Na2W2O7 (Cmc21) was studied in DFT-r2SCAN, where its 44 component of the elastic stiffness tensor in Voigt notation equals 14.9 GPa, its 55 component of the elastic stiffness tensor in Voigt notation equals 68.9 GPa and its 66 component of the elastic stiffness tensor in Voigt notation equals 47.4 GPa. Within DFT-r2SCAN, GaAl4P5 (Imm2) (remark: signs depend on the cell's orientation) is found to have a piezoelectric stress constant (e15) of -0.02 C/m2, a piezoelectric stress constant (e24) of 0.02 C/m2, a piezoelectric stress constant (e31) of -0.02 C/m2, a piezoelectric stress constant (e32) of 0.02 C/m2 and a piezoelectric stress constant (e33) of 0.00 C/m2. Within r2SCAN+rVV10 and r2SCAN, SrAu2S2 (I41/amd) is found to have an effective LO phonon energy ħω_LO of 17 meV. Y3PdZn3Si2 (P-62m) was studied in DFT-r2SCAN, where its plasma frequency along the a axis equals 2.6 eV and its ħω_p,c equals 3.4 eV. Within DFT-r2SCAN, tetragonal LaOCl is found to have a calculated E_gap of 4.56 eV. CoC4O4·4H2O (C2/c) was studied in r2SCAN+U+rVV10 (remark: without LO-TO splitting), where its ω_max(Γ) equals 3692 cm⁻¹. Within r2SCAN with spin–orbit coupling, holes in Nd2Pt2O7 (Fd-3m) (remark: The undoped crystal's own electrons and holes change the coefficient by 10 μV/K or more up to 10¹⁸ per cm³ at 900 K, and the second set's often at heavier doping and lower temperature too. Those values hang on the gap, and on giving electrons and holes the same relaxation time. r2SCAN usually makes a gap too narrow. In the DFT code and without spin-orbit coupling, HSE06 gives these bands a gap of 2.67 eV; The holes are so heavy that they may hop rather than move in bands, which the calculation assumes) is found to have a thermopower at 600 K for a doping level of 1e+18 cm⁻³ of 837 uV/K, a thermopower at 600 K for a doping level of 1e+19 cm⁻³ of 639 uV/K, a thermopower at 600 K for a doping level of 1e+20 cm⁻³ of 440 uV/K and a thermopower at 600 K for a doping level of 1e+21 cm⁻³ of 242 uV/K. Within DFT-r2SCAN, BiTa7O19 (P-6c2) is found to have a NLO coefficient d_powder of 1.01 pm/V, a max. d_SHG (all polarizations parallel) of 1.46 pm/V and a Miller δ of 0.011 pm/V. Within DFT-r2SCAN, CuIrF6 (P-1) is found to have a calculated E_gap of 0.29 eV. Within HSE06 with spin–orbit coupling, holes in Ca3MgSe4 (P4/mmm) is found to have a highest power factor normalised by the relaxation time at room temperature of 5.3 ×10¹⁰ W/(m K² s), a highest power factor normalised by the relaxation time at 600 K of 12 ×10¹⁰ W/(m K² s) and a highest power factor normalised by the relaxation time at 900 K of 19 ×10¹⁰ W/(m K² s). When KCd(CO3)F (P-6c2) is measured, the highest zone-centre phonon is 1432 cm⁻¹ (the peak of a broad band, by infrared spectroscopy, on a powder in KBr). Within DFT-r2SCAN, KCd(CO3)F (P-6c2) (remark: without LO-TO splitting) is found to have an ω_max(Γ) of 1441 cm⁻¹. Holes in Ba2GeS4 (Pnma) was studied in r2SCAN with spin–orbit coupling, where its thermopower at room temperature for a doping level of 1e+18 cm⁻³ equals 577 uV/K, its thermopower at room temperature for a doping level of 1e+19 cm⁻³ equals 382 uV/K, its thermopower at room temperature for a doping level of 1e+20 cm⁻³ equals 206 uV/K and its thermopower at room temperature for a doping level of 1e+21 cm⁻³ equals 82 uV/K.